When defect chalcopyrite zinc thiogallate is calculated with revPBE+D3, the lattice parameter along the a axis is 5.228 Å and the cell parameter along the c axis is 10.298 Å. In experiments on ZnGa2S4 (I-4), a = 5.274, c = 10.44 Å (defect chalcopyrite, 298 K, structure assignment uncertain).
When A15 trimolybdenum silicide is calculated with MS2, the lattice parameter along the a axis is 4.874 Å. When Mo3Si (Pm-3n) is measured, a = 4.889 Å (diffraction).
When beta-lead(IV) oxide is calculated with optB88-vdW, the lattice parameter along the a axis is 5.045 Å and the cell parameter along the c axis is 3.463 Å. When PbO2 (P42/mnm) is measured, a = 4.946, c = 3.379 Å (rutile).
When scheelite SrWO4 in I41/a is calculated with r2SCAN+D4, the lattice parameter along the a axis is 5.424 Å and the cell parameter along the c axis is 11.892 Å. In experiments on it, a = 5.4, c = 11.91 Å (scheelite type).
When Cs2ZnSn3Se8 in P212121 is calculated with LDA, the lattice parameter along the a axis is 7.658 Å, the b-axis lattice constant is 12.110 Å and the cell parameter along the c axis is 18.044 Å. In experiments on it, a = 7.815, b = 12.653, c = 18.375 Å (293 K, diffraction, on the paper's own axes).
We ran AM05 on galenobismutite (PbBi2S4) (remark: it relaxed far from the starting structure) and found that its lattice parameter along the a axis is 12.156 Å, its b-axis lattice constant is 4.018 Å and its cell parameter along the c axis is 14.707 Å. Experiment gives PbBi2S4 (Pnma) a = 11.79, b = 4.1, c = 14.59 Å (diffraction, on the paper's own axes).
When antifluorite sodium selenide is calculated with r2SCAN, the lattice parameter along the a axis is 6.799 Å. In the lab, it shows a = 6.809 Å (diffraction).
We ran PBE on cubic cerium(IV) oxide and found that its lattice parameter along the a axis is 5.465 Å. Experiment gives it a = 5.41 Å (fluorite, X-ray diffraction).
We ran LDA on yttrium chromate(V) in I41/amd and found that its lattice parameter along the a axis is 7.011 Å and its cell parameter along the c axis is 6.145 Å. Experimentally, YCrO4 (I41/amd) has a = 7.112, c = 6.251 Å (diffraction).
When LaVI5O16 in P21/c is calculated with r2SCAN+D3, the lattice parameter along the a axis is 7.453 Å, the b-axis lattice constant is 18.014 Å, the cell parameter along the c axis is 12.589 Å and the unit-cell angle β is 124.24 °.
When zinc-blende gallium(III) phosphide in F-43m is calculated with AM05, the lattice parameter along the a axis is 5.448 Å. Experimentally, GaP (F-43m) has a = 5.45 Å (zinc blende).
When A15 Cr3Ga is calculated with MS2, the lattice parameter along the a axis is 4.585 Å. In experiments on Cr3Ga (Pm-3n), a = 4.645 Å (Cr3Si type).
We ran BLYP on orthorhombic dicobalt silicide and found that its lattice parameter along the a axis is 5.050 Å, its b-axis lattice constant is 3.746 Å and its cell parameter along the c axis is 7.094 Å. Experiment gives it a = 4.906, b = 3.729, c = 7.09 Å (powder, Guinier X-ray diffraction, on the paper's own axes).
When orthorhombic bismuth trisulfide is calculated with r2SCAN+rVV10, the lattice parameter along the a axis is 11.361 Å, the b-axis lattice constant is 3.987 Å and the cell parameter along the c axis is 11.076 Å. Experiment gives it a = 11.322 Å (powder X-ray diffraction, on the paper's own axes).
We ran PBE0 on Ga2Sn2S5 in Pna21 and found that its lattice parameter along the a axis is 12.597 Å, its b-axis lattice constant is 6.346 Å and its cell parameter along the c axis is 11.003 Å. As measured, Ga2Sn2S5 (Pna21) has a = 12.41, b = 6.22, c = 10.88 Å (diffraction, on the paper's own axes).
We ran HSE06 on ferroelectric lithium tantalate and found that its lattice parameter along the a axis is 5.135 Å and its cell parameter along the c axis is 13.773 Å. As measured, it has a = 5.148, c = 13.767 Å (single crystal, single-crystal XRD).
We ran RPBE on L12 PdAu3 in Pm-3m and found that its lattice parameter along the a axis is 4.140 Å.
When boron subphosphide in R-3m is calculated with vdW-DF-cx, the lattice parameter along the a axis is 5.994 Å and the cell parameter along the c axis is 11.838 Å. In experiments on it, a = 5.984, c = 11.85 Å (rhombohedral, hexagonal axes).
When body-centered cubic sodium is calculated with rVV10, the lattice parameter along the a axis is 4.130 Å. In experiments on it, a = 4.291 Å (bcc).
When RuGa2 in Fddd is calculated with B3LYP, the lattice parameter along the a axis is 4.807 Å, the b-axis lattice constant is 8.376 Å and the cell parameter along the c axis is 8.727 Å. In experiments on RuGa2 (Fddd), a = 8.19, c = 8.712 Å (orthorhombic TiSi2 type, ceramic, powder XRD, on the paper's own axes).
We ran revPBE+D3 on TlInP2Se6 in P-1 (remark: D3 may have made this false) and found that its lattice parameter along the a axis is 6.486 Å, its b-axis lattice constant is 7.403 Å, its cell parameter along the c axis is 12.589 Å, its unit-cell parameter α is 100.73 °, its unit-cell angle β is 92.67 ° and its γ is 114.21 °.
We ran PBEsol on LiYF4 in I41/a and found that its lattice parameter along the a axis is 5.163 Å and its cell parameter along the c axis is 10.673 Å. In experiments on it, a = 5.175, c = 10.74 Å (scheelite type).
We ran r2SCAN on tantalum nickel sulfide in Cmcm and found that its lattice parameter along the a axis is 3.433 Å, its b-axis lattice constant is 12.746 Å and its cell parameter along the c axis is 15.169 Å. Experiment gives Ta2NiS5 (Cmcm) a = 3.415, b = 12.146, c = 15.097 Å (orthorhombic, earlier experimental structure determination, on the paper's own axes).
We ran optB88-vdW on CsSmGeSe4 in P212121 and found that its lattice parameter along the a axis is 6.760 Å, its b-axis lattice constant is 7.126 Å and its cell parameter along the c axis is 18.335 Å. In the lab, CsSmGeSe4 (P212121) shows a = 6.707, b = 7.067, c = 18.334 Å (298 K, diffraction, on the paper's own axes).